Q: What does DFT (PBE) give for double perovskite Cs2NaEuCl6?
A: The max. atomic moment is 6.18 Bohr magnetons, the saturation magnetization is 0.21 T, the unsigned degree of spin polarisation at EF is 100 % and the ferromagnetic stabilization energy relative to the lowest competing magnetic order is 2 meV per magnetic atom.

Q: What does r2SCAN meta-GGA give for NaVH4 (space group P21/m) (remark: the magnetic order is undecided)?
A: The max. atomic moment is 1.33 Bohr magnetons, the saturation magnetization is 0.49 T, the unsigned degree of spin polarisation at EF is 100 % and the ferromagnetic stabilization energy relative to the lowest competing magnetic order is 0.0 meV per magnetic atom.

Task: estimate the DFT (PBEsol) result for CrBe4Al (space group P63mc).
Answer: max. atomic moment 1.79 Bohr magnetons, saturation magnetization 0.00 T, unsigned degree of spin polarisation at EF 0.0 % and ferromagnetic stabilization energy relative to the lowest competing magnetic order -13 meV per magnetic atom

Task: estimate the r²SCAN+U+rVV10 result for Fe2F5 (space group C2/c).
Answer: max. atomic moment 4.05 Bohr magnetons, saturation magnetization 0.00 T and ferromagnetic stabilization energy relative to the lowest competing magnetic order -73 meV per magnetic atom

Task: estimate the r²SCAN+U result for KLaCo2O5 (space group P4/mmm).
Answer: max. atomic moment 2.71 Bohr magnetons, saturation magnetization 0.00 T and ferromagnetic stabilization energy relative to the lowest competing magnetic order -348 meV per magnetic atom

Q: What does r²SCAN+U give for CoMoO(PO4) (space group C2/c)?
A: The max. atomic moment is 2.61 Bohr magnetons, the saturation magnetization is 0.00 T and the ferromagnetic stabilization energy relative to the lowest competing magnetic order is -35.7 meV per magnetic atom.

Task: estimate the r²SCAN+U result for Li2CrMoO4 (space group Imma).
Answer: max. atomic moment 2.45 Bohr magnetons, saturation magnetization 0.00 T and ferromagnetic stabilization energy relative to the lowest competing magnetic order -150.8 meV per magnetic atom

Task: estimate the HSE06 hybrid DFT result for MnO (space group I-4m2).
Answer: max. atomic moment 4.00 Bohr magnetons, saturation magnetization 0.00 T and ferromagnetic stabilization energy relative to the lowest competing magnetic order -207 meV per magnetic atom
Measurements on MnO (Fm-3m) find an ordered moment of 5 μB (for Mn, neutron diffraction).

Task: estimate the r2SCAN meta-GGA result for Y2Fe3Co (space group R-3m).
Answer: max. atomic moment 2.68 Bohr magnetons, saturation magnetization 0.81 T, unsigned degree of spin polarisation at EF 16 % and ferromagnetic stabilization energy relative to the lowest competing magnetic order 99 meV per magnetic atom

Task: estimate the r2SCAN meta-GGA result for double perovskite Pr2NiMnO6 (remark: 4f moments left out).
Answer: max. atomic moment 2.64 Bohr magnetons, saturation magnetization 0.51 T and ferromagnetic stabilization energy relative to the lowest competing magnetic order 27 meV per magnetic atom
Experiment gives it a saturation moment per atom of 0.495 μB (monoclinic double perovskite, ceramic, 10 K, SQUID magnetometry).

Task: estimate the r²SCAN+U+rVV10 result for Cs2MnF5 (space group Cmc21) (remark: the magnetic order is undecided).
Answer: max. atomic moment 3.27 Bohr magnetons, saturation magnetization 0.28 T and ferromagnetic stabilization energy relative to the lowest competing magnetic order 0.0 meV per magnetic atom

Task: estimate the r2SCAN meta-GGA result for epsilon-Co3N.
Answer: max. atomic moment 1.36 Bohr magnetons, saturation magnetization 0.00 T, unsigned degree of spin polarisation at EF 0.0 % and ferromagnetic stabilization energy relative to the lowest competing magnetic order -21 meV per magnetic atom

Q: What does r2SCAN meta-GGA give for Sr2YOsO6 (space group P21/c)?
A: The max. atomic moment is 1.37 Bohr magnetons, the saturation magnetization is 0.00 T and the ferromagnetic stabilization energy relative to the lowest competing magnetic order is -48 meV per magnetic atom.
In experiments on it, the ordered moment is 1.91 μB (powder, for Os, neutron diffraction).

Q: What does r²SCAN+U give for KSr2CoO4 (space group C2/c)?
A: The max. atomic moment is 2.65 Bohr magnetons, the saturation magnetization is 0.36 T and the ferromagnetic stabilization energy relative to the lowest competing magnetic order is 1 meV per magnetic atom.

Task: estimate the r2SCAN meta-GGA result for CuFeO(PO4) (space group Pnma).
Answer: max. atomic moment 3.77 Bohr magnetons, saturation magnetization 0.00 T and ferromagnetic stabilization energy relative to the lowest competing magnetic order -23 meV per magnetic atom

Q: What does r²SCAN+U give for PbMnO3 (space group Pnma)?
A: The max. atomic moment is 3.10 Bohr magnetons, the saturation magnetization is 0.61 T, the unsigned degree of spin polarisation at EF is 83 % and the ferromagnetic stabilization energy relative to the lowest competing magnetic order is 74 meV per magnetic atom.

Task: estimate the r²SCAN+U result for tetragonal KCrF3.
Answer: max. atomic moment 3.10 Bohr magnetons, saturation magnetization 0.00 T and ferromagnetic stabilization energy relative to the lowest competing magnetic order -3 meV per magnetic atom
Measurements on KCrF3 (monoclinic perovskite (I112/m), C2/m) find an ordered moment of 3.34 μB (for Cr, 10 K, neutron powder diffraction).

Q: What does r2SCAN meta-GGA give for NiMn2F6 (space group P42/mnm)?
A: The max. atomic moment is 4.20 Bohr magnetons, the saturation magnetization is 0.00 T and the ferromagnetic stabilization energy relative to the lowest competing magnetic order is -44.7 meV per magnetic atom.

Q: What does r2SCAN meta-GGA give for EuGeO4H2 (space group I-42d) (remark: the magnetic order is undecided)?
A: The max. atomic moment is 6.77 Bohr magnetons, the saturation magnetization is 0.91 T, the unsigned degree of spin polarisation at EF is 90 % and the ferromagnetic stabilization energy relative to the lowest competing magnetic order is 2 meV per magnetic atom.

Q: What does r²SCAN+rVV10 give for Pb2PuO4 (space group P4/nmm)?
A: The max. atomic moment is 3.64 Bohr magnetons, the saturation magnetization is 0.00 T and the ferromagnetic stabilization energy relative to the lowest competing magnetic order is -12 meV per magnetic atom.

Q: What does DFT (PBE) give for CeCu2Ge2 (space group I4/mmm)?
A: The max. atomic moment is 0.65 Bohr magnetons, the saturation magnetization is 0.00 T, the unsigned degree of spin polarisation at EF is 0.0 % and the ferromagnetic stabilization energy relative to the lowest competing magnetic order is -7 meV per magnetic atom.
As measured, it has an ordered moment of 1.04 μB (tetragonal, single crystal, for Ce, 1.5 K, neutron diffraction).

Q: What does r²SCAN+rVV10 give for K2Mn2FeS4 (space group Ibam)?
A: The max. atomic moment is 3.92 Bohr magnetons, the saturation magnetization is 0.00 T and the ferromagnetic stabilization energy relative to the lowest competing magnetic order is -308.3 meV per magnetic atom.

Q: What does r2SCAN meta-GGA give for YbBiO4 (space group Fddd) (remark: the magnetic order is undecided)?
A: The max. atomic moment is 0.91 Bohr magnetons and the saturation magnetization is 0.00 T.

Q: What does r2SCAN meta-GGA give for CsCrMo2O8 (space group P-3m1)?
A: The max. atomic moment is 2.32 Bohr magnetons, the saturation magnetization is 0.00 T and the ferromagnetic stabilization energy relative to the lowest competing magnetic order is -5 meV per magnetic atom.